First-principles data

| Compound | Symmetry | System | Theory | Remark | Result | experiment |
|---|---|---|---|---|---|---|
| BN | - | sheet, -1.2% uniaxial strain along a shortest lattice vector | HSEsol | - | theoretical lowest direct bandgap 6.104 eV | - |
| tetragonal CuSnO2 | P4mm | - | r²SCAN+D3(BJ) | - | ⟨v_F⟩ 4.342 10⁵ m/s | - |
| tetragonal Nb2PbBaO6 | P4/mmm | - | DFT (PBEsol) | - | calculated density 7.795 g cm⁻³; average nearest-neighbour interatomic distance 2.195 angstrom; a 4.054 angstrom; c 8.120 angstrom; average nearest-neighbor distance at the 6-coordinate Nb site 2.028 angstrom | - |
| PbTiBr6 | R3 | - | PBE+D3(BJ) | without LO-TO splitting | ω_max(Γ) 233 cm-1 | - |
| tetragonal Nb2SnPbO6 | P4/mmm | - | DFT (PBEsol) | - | formation energy from the elements -2.1 eV/atom | - |
| NaCl | - | under an applied pressure of 3 GPa | r2SCAN meta-GGA | - | T_m 1500 K | NaCl (halite, Fm-3m) at ambient pressure: melting point 804 °C |
| monoclinic GaInN2 | Cm | - | GW (G0W0@PBEsol) | - | theoretical E_gap 1.1 eV | In0.5Ga0.5N (alloy, wurtzite, P63mc): band gap 1.75 eV (film, 295 K, optical absorption) |
| orthorhombic Ga2AlMn2 | Cmmm | - | MACE-MPA-0 (machine-learned potential) | - | lowest Γ-point phonon frequency excluding acoustic modes (imaginary reported as negative) 55.20 cm-1 | - |
| L12 Ni3Pd | Pm-3m | no spin | DFT (PBE) | - | ⟨v_F⟩ 1.280 10⁵ m/s | - |
| rhombohedral In2SeS | R3m | under an applied pressure of 2 GPa | PBE+D3(BJ) | - | volumetric change -5.464 % | - |
| NaLiTaNbO6 | R3 | - | DFT (PBE) | doubtful: it includes the strain energy of another functional's geometry | formation energy from the elements -2.6 eV/atom | - |
| Ge2SiC | P-4m2 | -1% biaxial strain in the (100) plane | DFT (PBEsol) | - | mean atomic volume 16 A^3/atom | - |
| cubic FeMgPbH6 | F-43m | - | DFT (PBEsol) | - | lowest Γ-point phonon frequency excluding acoustic modes (imaginary reported as negative) -179.3 cm-1 | - |
| TaAlSe2Te2 | - | 2D slab, +1.5% uniaxial strain along the shortest lattice vector | DFT (PBEsol) | - | theoretical E_gap 0.0 eV | - |
| tetragonal Pb4PtRh | I422 | - | PET-OMAD-S (machine-learned potential) | - | formation energy from the elements -0.1 eV/atom | - |
| α-FeSO4 | - | spin-paired calculation | PBE+U | doubtful: it includes the strain energy of another functional's geometry | ΔE relative to the FM-initialized calculation 2326 meV per Fe atom | - |
| tetragonal NbYO4 | P-4m2 | under an applied pressure of 12 GPa | DFT (PBEsol) | - | volumetric change -5.667 % | - |
| trigonal Al3PAs2 | P3m1 | +2.4% (0001) biaxial strain, out-of-plane dimension fixed | PBE+D3(BJ) | - | theoretical lowest direct bandgap 1.823 eV | - |
| hexagonal InTe | P-6m2 | +1.5% (0001) biaxial strain, out-of-plane dimension fixed | PBE+D3(BJ) | - | lowest Γ-point phonon frequency excluding acoustic modes (imaginary reported as negative) 18.32 cm-1 | - |
| orthorhombic NiPdPtFe9 | Amm2 | (100)-plane biaxial strain: -3% | EAM (force field) | - | energy relative to the unstrained structure 6.026 meV atom⁻¹; average in-plane stress (tensile positive) -3.120 GPa | - |
| defect chalcopyrite CdGa2Te4 | I-4 | - | MACE-MPA-0 (machine-learned potential) | - | mean atomic volume 34 A^3/atom | volume 31.32 Å³/atom (diffraction) |
| orthorhombic MoW2O9 | Cmmm | (001)-plane biaxial strain: +2.4% | DFT (PBEsol) | doubtful | energy relative to the unstrained structure 22.82 meV atom⁻¹ | - |
| W2Mo2Ge3Si5 | Pm | - | MACE-MPA-0 (machine-learned potential) | without LO-TO splitting | ω_max(Γ) 364 cm-1 | - |
| PtNiGeSi | Pmc21 | - | DFT (PBE) | - | mean atomic volume 15 A^3/atom | - |